Calculated properties

Na2MoBr6 [R-3], -3% uniaxial strain along [11-20] by SOGGA → magnetic moment per atom 0.22 Bohr magnetons per atom
TaNb5Ru2 [I4/mmm] by DFT-PBEsol (remark: without LO-TO splitting) → highest phonon wavenumber at q = 0 (without LO–TO splitting) 246 cm-1
aluminium antimonide [P63/mmc], biaxial ε_∥ = -2%, (0001) plane by DFT (LDA) (remark: without LO-TO splitting) → highest phonon wavenumber at q = 0 (without LO–TO splitting) 238 cm-1 [lab value: unstrained AlSb (F-43m): highest zone-centre phonon = 319 cm⁻¹ (infrared reststrahlen reflectivity)]
SrIr2In2 [I4/mmm] by DFT-HSE06 → elastic constant C33 183.2 GPa, elastic constant C44 38.69 GPa, ν_VRH 0.344, polycrystalline longitudinal elastic wave velocity v_l 3.890 km s⁻¹, polycrystalline transverse sound velocity 1.897 km s⁻¹, Debye temperature from elastic constants 225.1 K
Ga2Al2As3Sb [Amm2] by DFT-r2SCAN → formation energy -0.44 eV atom⁻¹
Nb4Pt [Fmmm] by DFT-r2SCAN → average DOS within approximately ±0.4 eV of the Fermi level 0.988 states/eV per atom, maximum zone-centre phonon frequency ω_max of the modelled cell 237.8 cm-1
KNaS [P63/mmc] by DFT (LDA) (remark: doubtful: it relaxed to a cell whose proportions differ from the given one's by over 8%) → CBM effective mass 0.26 m_0
Y2RhAuAl4 [Amm2] by PET-OMAD-S (machine-learned potential) → Voigt–Reuss–Hill shear modulus 50.21 GPa, E_Hill 128.0 GPa, ν_VRH 0.274, polycrystalline longitudinal elastic wave velocity v_l 4.976 km s⁻¹, polycrystalline transverse sound velocity 2.775 km s⁻¹, Debye temperature from elastic constants 346.9 K
titanium disulphide [P42/mnm], at 4 GPa by HISS → mean atomic volume 18.6 Å^3/atom [lab value: TiS2 (C2/m) at ambient pressure: volume = 39.12 Å³/atom (diffraction)]
WIr [P4/mmm] by DFT-PBEsol → K_0 368 GPa
V3Mo2 [I4/mmm] by DFT-PBEsol → bulk resistivity at room temperature 10.1 μΩ·cm
Zn3SeTe2 [Imm2] by MS2 (remark: doubtful: it includes the strain energy of another functional's geometry) → formation energy -0.47 eV atom⁻¹
Al2BPAs2 [P3m1], biaxial ε_∥ = +1%, (0001) plane by DFT-r2SCAN → mean atomic volume 19.4 Å^3/atom
TaSi2C3 [P3m1], -1% uniaxial strain along [0001] by N12 → mean atomic volume 11.2 Å^3/atom
KRhO2 [R3m] by DFT-r2SCAN (remark: without LO-TO splitting) → highest phonon wavenumber at q = 0 (without LO–TO splitting) 510 cm-1
Ca2AlVO6 [Fm-3m] by PET-MAD-S 1.6 (machine-learned potential) (remark: without LO-TO splitting) → highest phonon wavenumber at q = 0 (without LO–TO splitting) 888 cm-1
ZrMnCoGe [F-43m] by DFT-HSE06 (remark: without LO-TO splitting) → highest phonon wavenumber at q = 0 (without LO–TO splitting) 278 cm-1
AuPd2 [Immm] by DFT-PBEsol → polycrystalline transverse sound velocity 1.736 km s⁻¹, Debye temperature from elastic constants 235.4 K
full-Heusler NbNi2Sn by DFT-HSE06 → average DOS within approximately ±0.2 eV of the Fermi level 0.355 states/eV per atom, average electron speed at the Fermi level 6.059 10⁵ m/s
TaV2SiC4 [P3m1] by DFT-HSE06 → K_0 223 GPa
VAg [P4/nmm], at 16 GPa by DFT-r2SCAN → a-axis lattice constant 3.032 Å, c-axis length 6.132 Å, mass per unit volume 9.355 g/cc, mean nearest-neighbor separation 2.572 Å, mean distance d_avg of the 14 nearest atoms from the Ag site 2.855 Å
NbMoRh2Al4 [P-4m2] by PET-OMat-S (machine-learned potential) (remark: without LO-TO splitting) → highest phonon wavenumber at q = 0 (without LO–TO splitting) 375 cm-1
NaBiSn2O6 [R3] by MGGAC → CBM effective mass 0.69 m_0
orthorhombic beryllium silicon nitride, (001) in-plane biaxial strain of +1.6%, no out-of-plane cell relaxation by DFT-r2SCAN → E_strain 8.094 meV/atom, average in-plane stress (tensile positive) 9.373 GPa